Computed values

We ran DFT (PBE) on ordered In0.5Al0.5P0.5As0.5 (space group Pmm2) (+1.5% biaxial strain in the (001) plane) and found that its mean atomic volume is 25.1 Å³ per atom.
When TlGaTi2S6 (space group Pmm2) (-1.6% biaxial strain in the (001) plane) is calculated with DFT (PBEsol) (remark: doubtful), the mean atomic volume is 23.5 Å³ per atom.
We ran DFT-LDA on NiAs-type CrSb (space group P63/mmc) (at 15 GPa) and found that its mean atomic volume is 16.6 Å³ per atom. Experiment gives CrSb (P63/mmc) at ambient pressure a volume of 19.88 Å³/atom (diffraction).
We ran LAK on Hf2CoCuSn2 (space group P3m1) and found that its mean atomic volume is 18.9 Å³ per atom.
We ran DFT (PBEsol) on CsCl-type SiCo (space group Pm-3m) and found that its mean atomic volume is 10.5 Å³ per atom.
We ran PET-OMAD-S (machine-learned potential) on AlTaCSi (space group R3m) and found that its mean atomic volume is 13.0 Å³ per atom.
When LuMn4Al8 (space group I4/mmm) is calculated with SevenNet-0 (machine-learned potential), the mean atomic volume is 15.0 Å³ per atom.
We ran PET-OMat-S (machine-learned potential) on MnIrIn2 (space group Fm-3m) (at 3 GPa) and found that its mean atomic volume is 17.1 Å³ per atom.
We ran PET-OMat-S (machine-learned potential) on LiSbSe2 (space group Cmme) and found that its mean atomic volume is 23.5 Å³ per atom.
When ZrTaWC3 (space group P-3m1) (P-3m1 order with 0% unlike pairs) is calculated with DFT (PBEsol), the mean atomic volume is 11.2 Å³ per atom.
When ReMoO6 (space group P4/mmm) is calculated with DFT-LDA, the mean atomic volume is 13.1 Å³ per atom.
We ran DFT (PBEsol) on AlB2-type TiB2 (space group P6/mmm) and found that its mean atomic volume is 8.4 Å³ per atom. Experiment gives TiB2 (P6/mmm) a volume of 8.59 Å³/atom (diffraction).
When Ti2Sn (space group P63/mmc) (-1% biaxial strain in the (0001) plane) is calculated with PET-OMat-S (machine-learned potential), the mean atomic volume is 18.1 Å³ per atom. Experimentally, unstrained Ti2Sn (P63/mmc) has a volume of 17.81 Å³/atom (diffraction).
When beta-SiC (at 5 GPa) is calculated with Tersoff (force field), the mean atomic volume is 10.1 Å³ per atom. Measurements on SiC (F-43m) at ambient pressure find a volume of 10.35 Å³/atom (diffraction).
We ran DFT (PBE) on CuAlCr4S8 (space group F-43m) (-0.75% biaxial strain in the (001) plane) and found that its mean atomic volume is 17.5 Å³ per atom.
We ran r2SCAN meta-GGA on ordered PtPdGe0.5Si1.5 (space group Pm) (at 10 GPa) and found that its mean atomic volume is 14.5 Å³ per atom.
When ordered Zr0.5Ti0.5O2 (space group Cmmm) is calculated with MACE-MPA-0 (machine-learned potential), the mean atomic volume is 12.0 Å³ per atom.
When LiMg6GaO8 (space group P4/mmm) (-2% uniaxial strain along [110]) is calculated with DFT (PBE), the mean atomic volume is 9.4 Å³ per atom.
We ran DFT (PBE) on DyMn12B6 (space group R-3m) and found that its mean atomic volume is 10.3 Å³ per atom.
When Mo5B2Si T2 phase (at 5 GPa) is calculated with PET-MAD-S 1.6 (machine-learned potential), the mean atomic volume is 12.4 Å³ per atom. As measured, Mo5B2Si (I4/mcm) at ambient pressure has a volume of 12.47 Å³/atom (diffraction).
When Ca2BiTaO6 (space group P4/mmm) is calculated with DFT (PBE), the mean atomic volume is 15.2 Å³ per atom.
When ilmenite-type LiNbO3 (space group R-3) is calculated with PET-OMAD-S (machine-learned potential), the mean atomic volume is 11.0 Å³ per atom. As measured, it has a volume of 11.26 Å³/atom (diffraction).
When zinc-blende GaN (space group F-43m) is calculated with DFT (PBEsol), the mean atomic volume is 11.4 Å³ per atom. In the lab, GaN (P63mc) shows a volume of 11.52 Å³/atom (diffraction).
We ran DFT-LDA on Ga3AsSb2 (space group I-4m2) (+3% biaxial strain in the (001) plane) and found that its mean atomic volume is 26.7 Å³ per atom.